DFT results

With MACE-MPA-0 (machine-learned potential), we obtain for a 2D sheet of rhombohedral Sb2 Sn1 Te4 [R-3m] (1-layer slab) (remark: doubtful: it includes the strain energy of another functional's geometry) a ΔEf of -0.19 eV per atom.

With HSE06@PBE, we obtain for the (11-20) facet of hexagonal ZnTe [P63mc] (10.7 Å slab) an E_vac − E_CBM of 2.93 eV. In experiments on ZnTe (cubic, F-43m), the electron affinity is 3.5 eV.

With PBEsol, we obtain for the (11-20) facet of theta-TaN [P-6m2] (8.8 Å slab) a surface energy per unit area of 3.48 J/m².

Calculations on trigonal Co1 Ni1 Pd1 [P3m1] with PBEsol yield a net magnetic moment μ of 0.94 μB/atom.

Calculations on tetragonal Ga8 N3 P5 [I4/mmm] with LDA yield a density of states within about 0.4 eV of the Fermi energy of 0.404 states/eV per atom.

With SevenNet-0 (machine-learned potential), we obtain for monoclinic Ge1 Mg1 O3 [C2/m] a K0 of 114 GPa. In experiments on Ge1 Mg1 O3 (ilmenite, R-3), the bulk modulus is 195 GPa (powder, isothermal, diamond anvil cell XRD).

Calculations on the (0 0 1) facet of monoclinic Co1 Ni4 [C2/m] (5.2 Å slab) with WC (remark: doubtful: it includes the strain energy of another functional's geometry) yield a surface energy per unit area of 3.02 J/m².

With WC, we obtain for a Zr dopant on a Nb site (site 1 of 4) in orthorhombic ordered Ta0.2Nb0.8N [Amm2] (25% Zr doping) a density of states within about 0.4 eV of the Fermi energy of 0.288 states/eV per atom.

With vdW-DF-C09, we obtain for a Sn dopant on a Ga site in rhombohedral Ga1 In1 O3 [R-3] (site fraction 1/8) (remark: doubtful: it includes the strain energy of another functional's geometry) a substitution energy of 1.37 eV.

With PET-OMat-S (machine-learned potential), we obtain for cubic Au1 Co3 [Pm-3m] an atomic volume of 12.7 Å³ per atom.

Calculations on fluorite-type MgF2 with HSE06@PBE yield a calculated energy band gap of 8.53 eV. As measured, MgF2 (P42/mnm) has a band gap of 12.4 eV (reflectance).

Calculations on the (001) surface of Cu5Al [P2/m] (12.6 Å film) with PBE yield a surface energy per unit area of 1.36 J/m².

With HSE06, we obtain for the (11-20) facet of rhombohedral Al4C3 [R-3m] (8.4 Å slab) a VBM depth below vacuum of 5.21 eV.

With HSE06, we obtain for the (1 0 0) facet of tetragonal As1 Li1 Mg1 [P4/nmm] (11.8 Å slab) a calculated minimum direct band gap of 0.627 eV.

With PBE, we obtain for a neutral missing Au atom in trigonal Au1 Bi1 Cu1 Sn1 [P3m1] (supercell of 36 atoms) an average nearest-neighbor outward relaxation at the defect site of -0.069 Å and a maximum atomic displacement in the host lattice of 0.141 Å.

With LDA, we obtain for a Cl dopant on an O site (next to 1 Ir and 2 Pt) in orthorhombic Ir1 O4 Pt1 [Cmmm] (site fraction 1/16) (remark: doubtful: it includes the strain energy of another functional's geometry) a substitution energy of 3.38 eV.

With PBEsol, we obtain for trigonal B6 N5 P1 [P31m] an effective mass of electrons of 0.40 mₑ.

Calculations on a thin (001)-oriented layer of Rh (≈12-Å-thick layer) with PBE+SOC yield a density of states within about 0.2 eV of the Fermi energy of 1.533 states/eV per atom.

With r2SCAN, we obtain for a neutral missing N atom (4-fold site) in tetragonal N5 Sc1 V4 [P4/mmm] (supercell of 30 atoms) a density of states within about 0.4 eV of the Fermi energy of 0.379 states/eV per atom, a spin polarisation near the Fermi level of -14.64 %, a net spin magnetic moment per cell of 1.161 μB and a largest on-site spin moment of 0.341 μB.

Calculations on a neutral missing Pt atom in trigonal Pt1 Se3 Te1 Zr1 [P3m1] (supercell of 24 atoms) with r²SCAN+D3(BJ) yield a density of states within about 0.4 eV of the Fermi energy of 0.266 states/eV per atom.

With PBE, we obtain for a 2D sheet of Bi1 Ge1 Sb1 Te4 (remark: doubtful: it includes the strain energy of another functional's geometry) a ΔEf of -0.12 eV per atom.

With r²SCAN+D3(BJ), we obtain for a sheet of gamma-GaSe [R3m] (3 layers) a VBM depth below vacuum of 5.53 eV. Experimentally, GaSe (phase not stated) has an ionisation energy of 5.4 eV.

With PBEsol, we obtain for a thin (111)-oriented layer of Pt1 Sn2 (t ≈ 11 Å, outermost Sn atoms replaced with Ag) a work function Φ of 4.39 eV.

With r²SCAN+rVV10, we obtain for Ti2TaCo3 [Cm] a density of states within about 0.4 eV of the Fermi energy of 0.875 states/eV per atom.